DFT results

LaPtSn2 (P21/m) | HSE06 | average DOS within approximately ±0.4 eV of the Fermi level 0.299 states/eV per atom
La4BiAs2Te (P2/m) | LDA | average DOS within approximately ±0.4 eV of the Fermi level 0.313 states/eV per atom
Sn₃AlCu₄La₂ (No. 21), substitutional indium impurity at the tin site (InSn) (4-fold site), site fraction 1/9 | OFR2 | average DOS within approximately ±0.4 eV of the Fermi level 0.406 states/eV per atom
Sn₂GeTe₄ (No. 12) | HSE06 | average DOS within approximately ±0.4 eV of the Fermi level 0.328 states/eV per atom
Rh₅FeSc₂B₂ (No. 127), substitutional tantalum impurity at the scandium site (TaSc), site fraction 1/8 | PBEsol | average DOS within approximately ±0.4 eV of the Fermi level 0.508 states/eV per atom | degree of spin polarisation around EF -25.66 % | net spin magnetization integrated over the cell 16.5 Bohr magnetons | highest spin moment of any atom 3.174 Bohr magnetons
Co₃Ru₃Ta₂ (No. 115), substitutional iridium impurity at the cobalt site (IrCo) (next to 4 Co, 4 Ru and 4 Ta), site fraction 1/12 | PBEsol | average DOS within approximately ±0.4 eV of the Fermi level 1.071 states/eV per atom
Y₂TeS (No. 194), neutral sulfur vacancy (VS), 32 atoms per supercell | TM | average DOS within approximately ±0.4 eV of the Fermi level 0.443 states/eV per atom
ZnZr₂N (No. 194), substitutional boron impurity at the nitrogen site (BN), 12.5% B doping | PBEsol | average DOS within approximately ±0.4 eV of the Fermi level 0.617 states/eV per atom
TaW4N5 (P-6m2) | HSEsol | average DOS within approximately ±0.4 eV of the Fermi level 0.369 states/eV per atom
SnGe13 (Imm2), neutral Ge vacancy (site 3 of 7), 28-atom cell | GFN1-xTB (tight binding) (remark: doubtful: a label or description may not fit the structure that was computed) | average DOS within approximately ±0.4 eV of the Fermi level 0.303 states/eV per atom
In₄Pd₄Mg₅ (No. 87) | PBEsol | average DOS within approximately ±0.4 eV of the Fermi level 0.300 states/eV per atom
Sc3Zn8Al (R3m), Sn substituting for Al, 1 in 4 | LDA | average DOS within approximately ±0.4 eV of the Fermi level 0.711 states/eV per atom
B2 iron monoaluminide | LDA | average DOS within approximately ±0.4 eV of the Fermi level 1.237 states/eV per atom | degree of spin polarisation around EF -48.41 % | highest spin moment of any atom 0.661 Bohr magnetons; vs experiment: ordered moment = 0 μB (for Fe)
CaPd3Si2 (Imm2), Ge substituting for Si (site 2 of 2), 1 in 12 | BEEF-vdW | average DOS within approximately ±0.4 eV of the Fermi level 0.376 states/eV per atom
WC-type niobium(III) nitride | vdW-DF3-opt1 | average DOS within approximately ±0.4 eV of the Fermi level 0.158 states/eV per atom
MnCo2Al (P4/mmm), neutral Al vacancy, 32-atom cell | PBEsol | average DOS within approximately ±0.4 eV of the Fermi level 0.902 states/eV per atom | degree of spin polarisation around EF 42.45 % | net spin magnetization integrated over the cell 30.37 Bohr magnetons | highest spin moment of any atom 2.689 Bohr magnetons
A15 NiV₃ | LDA | average DOS within approximately ±0.4 eV of the Fermi level 1.362 states/eV per atom
Rh₂Mo (No. 63), neutral rhodium vacancy (VRh) (next to 6 Mo and 6 Rh), 36 atoms per supercell | PBEsol | average DOS within approximately ±0.4 eV of the Fermi level 0.793 states/eV per atom
Pd₃SrP (No. 12), substitutional cadmium impurity at the palladium site (CdPd) (12-fold site), site fraction 1/18 | r2SCAN+SOC | average DOS within approximately ±0.4 eV of the Fermi level 0.373 states/eV per atom
Ga₇MgBa₂ (No. 115), substitutional tin impurity at the magnesium site (SnMg), site fraction 1/4 | r2SCAN | average DOS within approximately ±0.4 eV of the Fermi level 0.264 states/eV per atom
Ti2MoGa2 (P4/mbm), Zn substituting for Ga, 1 in 12 | HSE06 | average DOS within approximately ±0.4 eV of the Fermi level 0.513 states/eV per atom
ScIr2In (Fm-3m), Sn substituting for In, 1 in 8 | r2SCAN | average DOS within approximately ±0.4 eV of the Fermi level 0.446 states/eV per atom
CuPt₄Ca₂Si₃ (No. 115), neutral copper-on-silicon antisite defect (CuSi) (4-fold site), 30 atoms per supercell | PBEsol | average DOS within approximately ±0.4 eV of the Fermi level 0.481 states/eV per atom
Co₆Ta₃AsP₅ (No. 157), pair arrangement: intermediate | HSE03 | average DOS within approximately ±0.4 eV of the Fermi level 0.406 states/eV per atom